First-principles data

Calculations on the (10-1) surface plane of monoclinic Ca5MnO6 (C2/m) with r²SCAN yield a surface energy γ of 0.76 J/m².
Calculations on the (0001) surface plane of hexagonal ScVB4 (P6/mmm) with r²SCAN yield a surface energy γ of 3.51 J/m².
Calculations on the (111) surface plane of cubic Sr8Al7 (P213) with r²SCAN yield a surface energy γ of 0.65 J/m².
Calculations on the (001) surface plane of monoclinic PbBi4S7 (Cm) with r²SCAN+rVV10 yield a surface energy γ of 0.30 J/m².
Calculations on triclinic MnP4O11 (P-1) with r²SCAN+U yield a cell volume per atom of 13.1 Å3/atom. Measurements on it find a volume of 12.91 Å³/atom (diffraction).
Calculations on rhombohedral Zr3MnFe8 (R3m) with r²SCAN yield a magnetic moment of 1.57 Bohr magnetons per atom.
With HSE06, we obtain for triclinic V7O13 (P-1) a calculated band gap of 0.25 eV.
Calculations on the (10-10) surface plane of trigonal Ca2RhZn6 (P-3m1) with r²SCAN yield a work function Φ of 2.88 eV.
Calculations on tetragonal DyHf4Ru5 (P4/mmm) with r²SCAN yield a mass density of 13.23 g/cm3, a decomposition energy (negative if stable) of -6 meV atom⁻¹ and a N(EF) of 0.23 per eV per atom.
With r²SCAN, we obtain for cubic Sr3Cu20Sb11 (F-43m) a shear modulus G of 30 GPa and a tensile modulus of 78 GPa.
With r²SCAN+rVV10, we obtain for trigonal Sr5Nb4O15 (P-3c1) a shear modulus G of 68 GPa and a tensile modulus of 176 GPa.
With r²SCAN+U, we obtain for BaFeF4 (Cmc21) a formation energy of -3.38 eV atom⁻¹.
Calculations on monoclinic Pr7ScNb8O32 (C2) with r²SCAN yield a mass density of 5.94 g/cm3 and a decomposition energy (negative if stable) of 18 meV atom⁻¹.
With vdW-DF3-opt2, we obtain for rhombohedral PmHO (R-3m) a mass density of 6.38 g/cm3 and a decomposition energy (negative if stable) of -30 meV atom⁻¹.
Calculations on Nb replacing Mo (Nb_Mo) in hexagonal MoS2 (P63/mmc) with a hydrogen-like model (on r²SCAN+rVV10's band mass) (remark: a hydrogen-like estimate) yield an acceptor ionization energy of 0.09 eV and a distance of the deepest charge transition level from the closer band edge of 0.09 eV.
With r²SCAN, we obtain for the (100) surface plane of tetragonal ordered Ba0.5Sr0.5O (I41/amd) a valence band maximum below the vacuum level of 3.24 eV.
Calculations on tetragonal AgO (P42/nbc) with r²SCAN yield a magnetic moment of 0.00 Bohr magnetons per atom.
With r²SCAN, we obtain for the (21-31) surface plane of hexagonal Ho5Tl4 (P63/mcm) a surface energy γ of 1.11 J/m².
With r²SCAN+rVV10, we obtain for cubic Cs2HgTe (Fm-3m) a mass density of 5.68 g/cm3, a decomposition energy (negative if stable) of 12 meV atom⁻¹ and a cohesive energy of 2.14 eV atom⁻¹.
With r²SCAN+U, we obtain for tetragonal Ba2GeO4 (I4/mmm) a calculated direct band gap of 3.57 eV and a calculated E_gap with SO coupling of 3.13 eV.
With r²SCAN, we obtain for monoclinic Lu12OsTa3O28 (C2) a cell volume per atom of 12.7 Å3/atom.
With r²SCAN+rVV10, we obtain for alpha-TiNBr (Pmmn) a formation energy of -1.64 eV atom⁻¹.
With r²SCAN, we obtain for the (21-37) surface of Fe6Ga (R-3m) a work function Φ of 4.06 eV.
With r²SCAN0, we obtain for rhombohedral Ba24Sr7MgO32 (R3m) a cell volume per atom of 20.1 Å3/atom.
With r²SCAN, we obtain for Hf2Sb2H (C2/m) a cell volume per atom of 18.9 Å3/atom.
With r²SCAN, we obtain for Zr2TcAu (P4/mmm) a mass density of 10.55 g/cm3, a decomposition energy (negative if stable) of -5 meV atom⁻¹, a cohesive energy of 5.81 eV atom⁻¹ and a N(EF) of 0.71 per eV per atom.
Calculations on tetragonal TaNb2O6 (P42/mnm) with r²SCAN yield a mass density of 7.19 g/cm3, a decomposition energy (negative if stable) of 37 meV atom⁻¹, a cohesive energy of 7.02 eV atom⁻¹ and a N(EF) of 0.24 per eV per atom.
With HSE06, we obtain for Ruddlesden-Popper Ba2ZrO4 a magnetic moment of 0.00 Bohr magnetons per atom.
Calculations on BaPbI4 (C2/m) with HSE06+D3 yield a cell volume per atom of 44.2 Å3/atom.
Calculations on the (111) surface plane of tetragonal HfRhCu2 (I4/mmm) with r²SCAN+rVV10 yield a work function Φ of 4.41 eV.
With r²SCAN, we obtain for the (001) surface plane of tetragonal ThSiTe (I4/mmm) a work function Φ of 5.07 eV.
With r²SCAN+rVV10, we obtain for the (110) surface plane of orthorhombic TaV3C2 (Imma) a surface energy γ of 3.02 J/m².